{"compound": "β-alumina (NaAl11O17)", "method": "rev-vdW-DF2", "B0 [GPa]": 155, "experimental value": "bulk modulus 150 GPa (β-Al2O3)"}
{"compound": "Cu3 Sb1 Se4", "space_group": "No. 121", "method": "vdW-DF2", "B0 [GPa]": 46}
{"compound": "molybdenum", "method": "hybrid DFT (HSE06)", "B0 [GPa]": 291, "experimental value": "bulk modulus 260.7 GPa (ultrasonic interferometry)"}
{"compound": "alpha-zirconium", "space_group": "No. 194", "method": "SCAN", "B0 [GPa]": 95, "experimental value": "bulk modulus 93.55 GPa (alpha (hcp), hydrostatic synchrotron XRD in diamond anvil cell)"}
{"compound": "schreibersite (triiron phosphide)", "method": "r2SCAN, Reuss's bound at 300 K", "B0 [GPa]": 160, "experimental value": "bulk modulus 162.4 GPa (tetragonal schreibersite-type, 300 K, single-crystal and powder XRD in diamond anvil cell)"}
{"compound": "calcite-type manganese carbonate", "method": "rVV10", "B0 [GPa]": 106, "experimental value": "bulk modulus 107 GPa (calcite structure, powder, 300 K, high-pressure energy-dispersive XRD)"}
{"compound": "orthorhombic osmium diboride", "space_group": "No. 59", "method": "rev-vdW-DF2", "B0 [GPa]": 315, "experimental value": "bulk modulus 365 GPa (X-ray diffraction under pressure)"}
{"compound": "sillenite-type bismuth silicon oxide", "method": "PET-MAD, Reuss's bound at 300 K, on a structure that the potential relaxed and DFT didn't", "B0 [GPa]": 57, "experimental value": "bulk modulus 63 GPa (powder, synchrotron X-ray diffraction under pressure)"}
{"compound": "hcp Cd", "space_group": "P63/mmc", "method": "HSEsol", "B0 [GPa]": 59, "experimental value": "bulk modulus 46.7 GPa (hcp)"}
{"compound": "Cr2GeC MAX phase", "space_group": "P63/mmc", "method": "vdW-DF-cx", "B0 [GPa]": 203, "experimental value": "bulk modulus 169 GPa (anvil cell compression)"}
{"compound": "Li2B4O7", "space_group": "I41cd", "method": "LDA, Reuss's bound, as under hydrostatic pressure", "B0 [GPa]": 38}
{"compound": "barium sulfate", "space_group": "No. 62", "method": "revPBE+D3", "B0 [GPa]": 52, "experimental value": "bulk modulus 58.5 GPa (barite-type orthorhombic, powder, high-pressure x-ray diffraction)"}
{"compound": "palmierite-type strontium phosphate", "method": "vdW-DF2", "B0 [GPa]": 85, "experimental value": "bulk modulus 89.5 GPa (powder, room-temperature synchrotron XRD in multianvil press to 20 GPa)"}
{"compound": "B1 lanthanum monosulfide", "method": "PBE0", "B0 [GPa]": 88, "experimental value": "bulk modulus 89 GPa (powder, synchrotron X-ray diffraction in a diamond anvil cell)"}
{"compound": "rock-salt BaO", "space_group": "Fm-3m", "method": "SCAN", "B0 [GPa]": 77, "experimental value": "bulk modulus 66.2 GPa (halite, 298 K, isothermal, K' fixed at 5.7)"}
{"compound": "rock-salt lead telluride", "space_group": "No. 225", "method": "rVV10", "B0 [GPa]": 41, "experimental value": "bulk modulus 41.1 GPa (NaCl type, single crystal, 298 K, ultrasonic)"}